First-principles data

We ran DFT (PBE) on a sheet of rhombohedral Bi2Se3 [R-3m] (3 layers) and found that its calculated minimum direct band gap is 0.392 eV. In the lab, Bi2Se3 (tetradymite-type layered, R-3m) shows an optical gap of 0.52 eV (few layers, film, 6 layers, optical absorption).